Simulation summary

HSE06 predicts that Mg3(BO3)F3 (P63/m) has a computed electronic band gap of 7.59 eV.

PBE predicts that S-phase MgCuAl2 has an atomic volume of 16.6 Å^3/atom. In the lab, MgCuAl2 (Cmcm) shows a volume of 16.55 Å³/atom (diffraction).